{"compound": "C₁₈H₁₀Cl₂O₂S₂", "space_group": "P1̄", "lab value": "optical gap = 2.08 eV (295 K, optical spectroscopy)", "method": "r2SCAN+D3(BJ)", "calculated band gap [eV]": 1.42}
{"compound": "Ag1 Ba4 O6 Y1", "space_group": "Cmcm", "system": "P = 20 GPa", "method": "DFT (PBEsol)", "calculated band gap [eV]": 1.34}
{"compound": "CrV3P4", "space_group": "Pm", "system": "-2% biaxial strain in the (001) plane", "method": "HSEsol", "calculated band gap [eV]": 0.00}
{"compound": "Ba4 Br4 Si1", "space_group": "C2/m", "method": "hybrid DFT (HSE06)", "calculated band gap [eV]": 0.79}
{"compound": "Al1 Co2 Si1", "space_group": "Fm3̄m", "system": "ferromagnetic", "method": "GW (G0W0@PBE)", "calculated band gap [eV]": 0.00}
{"compound": "RbKMoCl4Br2", "space_group": "C2", "method": "DFT (r2SCAN)", "remark": "doubtful: the gap is so narrow that the bands may be crossed or inverted", "calculated band gap [eV]": 0.14}
{"compound": "Ge3 Se1 Te2", "space_group": "P3̄m1", "method": "hybrid DFT (HSE06)", "calculated band gap [eV]": 0.53}
{"compound": "Nb1 Pd4 Ta1", "space_group": "Cmmm", "system": "+2% (001) biaxial strain, out-of-plane dimension fixed", "method": "BEEF-vdW", "calculated band gap [eV]": 0.00}